Calculated properties

compound & space group & case & method & remark & highest-frequency Γ mode without LO–TO splitting [cm^-1] & measured \\
\hline
ZnGeN2 & I-42d & - & LDA & without LO-TO splitting & 756 & ZnGeN2 (Pna21): highest zone-centre phonon = 785.9 cm⁻¹ (single crystal, polarized micro-Raman) \\
Ta3WCo2 & Fmm2 & -1.5% biaxial strain in the (001) plane & EAM (force field) & without LO-TO splitting & 333 & - \\